Simulation summary

orthorhombic SnGeSi4 [Imm2], (010)-oriented surface, 4.0 Å film, hydrogen-capped by DFT (PBEsol) -> surface energy γ relative to the bulk crystal and gas-phase H2 0.224 J m⁻²
BeTe [F-43m] by DFT (PBE) -> electron band mass 0.35 m_0
orthorhombic Ta2O5 [Cmmm], (110)-oriented surface, 3.7 Å film by DFT-LDA -> calculated minimum direct band gap 2.841 eV; vs experiment: bulk Ta2O5 (Amm2): band gap 4.0 eV (powder, diffuse reflectance)
rhombohedral Ga3ScO6 [R3] by MACE-MPA-0 (machine-learned potential) -> vt (polycrystal) 3.669 km/s, Debye temperature (elastic) 558.9 K
trigonal MoP [P3m1] by r2SCAN meta-GGA -> length of lattice vector a 3.236 Å, c 3.183 Å
hexagonal Nb2Zr [P-6m2] by PET-OMAD-S (machine-learned potential) -> atomic volume 19 Å3/atom
tetragonal CdK2SiSe4 [I-4], Li dopant on a Cd site (LiCd), 1 in 4 by RPBE -> total spin moment per cell 0.952 μB, largest local spin magnetic moment μ_spin 0.069 μB
rhombohedral AlInSe3 [R3c] by PET-OMat-S+D3(BJ) (machine-learned potential) -> atomic volume 23 Å3/atom
orthorhombic TiZrHfN3 [Imm2] by PET-MAD-S 1.6 (machine-learned potential) (remark: without LO-TO splitting) -> maximum zone-center phonon frequency (no LO-TO splitting) 549 cm^-1
monoclinic BiSb3Se3Te3 [Pm], 2D slab, 2 layers by DFT-LDA (remark: doubtful) -> VBM depth below vacuum 5.0 eV
tetragonal MgCaSr2F8 [I4/mmm] by DFT (PBEsol) -> electron band mass 0.55 m_0
tetragonal WP [I41md], (110)-oriented surface, 5.7 Å film by DFT (PBEsol) -> workfunction 4.7 eV
tetragonal Cu2CaSi2 [I4/mmm] by DFT (PBE) -> length of lattice vector a 4.075 Å, c 9.898 Å; vs experiment: a = 4.04, c = 10 Å (ThCr2Si2 type)
RbNa3F4 [Pm-3m] by AM05 -> atomic volume 16 Å3/atom
monoclinic Ga2O3 by PET-OMAD-S (machine-learned potential) -> polycrystalline shear modulus in the Voigt-Reuss-Hill approximation 73.14 GPa, Hill-averaged Young's modulus 191.2 GPa; vs experiment: shear modulus 88 GPa (β, Voigt average from measured single-crystal stiffnesses), Young's modulus 209.3 GPa (single crystal, resonant ultrasound spectroscopy)
B2 KCl [Pm-3m], (110)-oriented surface, 10.6 Å film by r2SCAN meta-GGA -> VBM depth below vacuum 5.8 eV; vs experiment: KCl (Fm-3m): ionisation energy 8.72 eV (photoelectric threshold)
NbWTe4 [P-6m2], neutral Nb interstitial, 24-atom cell, from the pure elements by DFT-LDA (remark: doubtful: it includes the strain energy of another functional's geometry) -> E_form 0.8 eV
KCo2SbAs [I4mm], (100) surface, 3.8 Å film by SevenNet-0 (machine-learned potential) -> surface energy per unit area 0.8 J m⁻²
SnPbSe2, 2D slab by HSE06@PBE (remark: doubtful) -> electron affinity 2.8 eV
cubic Si [Ia-3], (110)-oriented surface, 7.0 Å film, hydrogen-capped by DFT (PBEsol) -> surface energy γ relative to the bulk crystal and gas-phase H2 0.159 J m⁻²
RbAu [Pm-3m], (110) surface, 14.8 Å film by vdW-DF-C09 -> surface energy per unit area 0.4 J m⁻²
trigonal Ni2Pd [P-3m1], (11-20)-oriented surface, 4.0 Å film by DFT (PBE) -> magnetic moment 0.6 μB per atom
In, (111) film, about 8 Å thick, with Ti for the outermost In by DFT (PBE) -> spin polarisation of the electronic states near the Fermi level 50.06 %, largest local spin magnetic moment μ_spin 1.448 μB
rhombohedral InSc4N5 [R-3m], neutral N vacancy defect (VN) (site 2 of 3), 30-atom cell by DFT (PBEsol) -> mean outward displacement of first-shell atoms from the defect site 0.099 Å, largest displacement magnitude among host-lattice atoms 0.102 Å